Simulation summary

orthorhombic AlAs₂B₃N₂ (Pmm2, no. 25) by rev-vdW-DF2 → volume per atom 13.7 Å³ per atom
tetragonal LuS₂ (P4/nmm, no. 129) by LDA+U → electronic density of states near the Fermi level (within about 0.2 eV) 0.142 states/eV per atom
rhombohedral ordered In₀.₅Al₀.₅As₀.₅P₀.₅ (R3m, no. 160) by GGA-PBEsol → theoretical density 4.277 g/cm^3, mean NN distance 2.471 Å, lattice constant a 4.074 Å, c 20.07 Å, P-site bond length averaged over the 4 nearest neighbours 2.473 Å
ScSbSeTe2, sheet by GGA-PBE → average electron effective mass 0.14 m₀
CsCl-type caesium iodide (Pm-3m, no. 221) by PBE+D3(BJ) (remark: without LO-TO splitting) → highest Γ-point phonon frequency 58 cm⁻¹; vs lab value: highest zone-centre phonon 63.7 cm⁻¹ (give or take 1.7)
TaWCo3Cu (R3m), +1% biaxial strain in the (0001) plane by EAM (force field) → E_strained − E_unstrained 2.570 meV/atom, mean in-plane stress σ_∥ (positive = tensile) 3.138 GPa
Ti4CN3 (C2/m), +0.8% uniaxial strain along [100] by optB88-vdW → electronic density of states near the Fermi level (within about 0.2 eV) 0.373 states/eV per atom
tetragonal Br₂ClCsPb (P4/mmm, no. 123), -1.6% biaxial strain in the (100) plane by r2SCAN meta-GGA → c 5.568 Å, theoretical density 4.554 g/cm^3, mean NN distance 3.106 Å, shortest Cl–neighbor distance in the first coordination shell 2.784 Å, longest Cl–neighbour distance in the first coordination sphere 2.784 Å, out-of-plane strain normal to (100) 0.459 %
orthorhombic tridymite (SiO2) (C2221) by PET-OMat-S (machine-learned potential) (remark: without LO-TO splitting) → highest Γ-point phonon frequency 1232 cm⁻¹; vs lab value: SiO2 (P42/mnm): highest zone-centre phonon 966.2 cm⁻¹ (Raman)
Ba3AsPO8 (R3m), +1.5% uniaxial strain along [0001] by HSE06@PBE → calculated lowest direct bandgap 6.546 eV
monoclinic GeIn₂O₇Si (Cm, no. 8), +3% shear strain between [100] and [010] by GGA-PBEsol → calculated band gap 2.45 eV
cubic ordered Y₂Mg₀.₅Zn₀.₅Te₄ (F-43m, no. 216), at 0.5 GPa by GGA-PBE (remark: doubtful: the gap is so narrow that the bands may be crossed or inverted) → calculated band gap 0.07 eV
monoclinic CdSnO₃ (cadmium metastannate) (C2/m, no. 12), +2.4% uniaxial strain along [010] by HSE06@PBE → calculated lowest direct bandgap 2.252 eV; vs lab value: unstrained CdSnO3 (Pnma): band gap 3.0 eV (powder)
monoclinic ordered Sn₂.₅Ge₁.₅C (Cm, no. 8) by GGA-PBE (remark: doubtful) → electronic density of states near the Fermi level (within about 0.2 eV) 0.118 states/eV per atom
hexagonal NiPd (P-6m2, no. 187) by revPBE → electronic density of states near the Fermi level (within about 0.2 eV) 2.090 states/eV per atom, spin polarization near the Fermi level -84.89 %, maximum site-projected spin moment 0.847 Bohr magnetons
hexagonal barium titanium trisulfide (P6₃/mmc, no. 194), at 3 GPa by SevenNet-0 (machine-learned potential) → volume per atom 22.1 Å³ per atom; vs lab value: BaTiS3 (P63/mmc) at ambient pressure: volume 22.92 Å³/atom (diffraction)
rhombohedral AlInO₃ (R3c, no. 161), -0.75% uniaxial strain along [1-100] by GGA-PBEsol → average transverse strain 0.227 %
TaN (P63/mmc) by GGA-PBE → lowest optical-branch frequency at the BZ center (negative for an imaginary mode) 113.8 cm⁻¹
rhombohedral CMgSeSn (R3m, no. 160), -0.8% uniaxial strain along [11-20] by DFT-LDA → E_strained − E_unstrained 0.265 meV/atom, σ_uniaxial (tensile > 0) -0.515 GPa
orthorhombic BiCdClS₂ (Pnma, no. 62), -2% biaxial strain in the (100) plane by GGA-PBE → hole effective mass (harmonic mean over directions) 4.149 m₀, E_strained − E_unstrained 3.495 meV/atom, mean in-plane stress σ_∥ (positive = tensile) -1.142 GPa
trigonal ordered ReS₁.₅Te₀.₅ (P3m1, no. 156) by PBE+D3(BJ) → volume per atom 18.6 Å³ per atom
orthorhombic Cl₄FeNi (Cmmm, no. 65) by r2SCAN meta-GGA → volume per atom 19.8 Å³ per atom
Sc3AlN4 (C2/m) by PET-OMAD-S+D3(BJ) (machine-learned potential) → formation energy from the elements -1.98 eV/atom
monoclinic Al₃As₂O₁₂Sb (C2, no. 5) by GGA-PBE → theoretical density 3.313 g/cm^3, mean NN distance 1.738 Å, lattice constant a 9.132 Å, cell length b 5.131 Å, c 11.65 Å, β angle of the conventional unit cell 90.07 deg
GeSiO4 (Cc) by GGA-PBE → volume per atom 16.1 Å³ per atom
cubic Mg₃As₂ (trimagnesium diarsenide) (Pn-3m, no. 224) by r2SCAN+D3(BJ) (remark: without LO-TO splitting) → highest Γ-point phonon frequency 374 cm⁻¹
rhombohedral CNbSY (R3m, no. 160), on the lattice of ScNbCS by optB88-vdW → electronic density of states near the Fermi level (within about 0.2 eV) 0.273 states/eV per atom, average Fermi velocity 3.759 10⁵ m/s
trigonal CaGaHSi (P3m1, no. 156) by PET-OMAD-S (machine-learned potential) → volume per atom 16.4 Å³ per atom; vs lab value: volume 17.26 Å³/atom (diffraction)
rhombohedral O₁₀SiZr₄ (R-3m, no. 166) by GGA-PBEsol → calculated lowest direct bandgap 2.522 eV
trigonal Bi₂CaMg₂ (P-3m1, no. 164), -0.5% biaxial strain in the (0001) plane by r2SCAN meta-GGA → hole effective mass (harmonic mean over directions) 0.172 m₀, E_strained − E_unstrained 0.453 meV/atom, mean in-plane stress σ_∥ (positive = tensile) -0.469 GPa; vs lab value: unstrained Bi2CaMg2 (P-3m1): hole mass 0.46 m_e (single crystal, density-of-states mass from room-temperature Seebeck and Hall data)
CuAu-I-type GaSb₀.₅As₀.₅ by GGA-PBE → lowest optical-branch frequency at the BZ center (negative for an imaginary mode) 59.96 cm⁻¹
hexagonal NaScF₄ (sodium tetrafluoroscandate) (P-6, no. 174) by DFT-LDA → average electron effective mass 8.07 m₀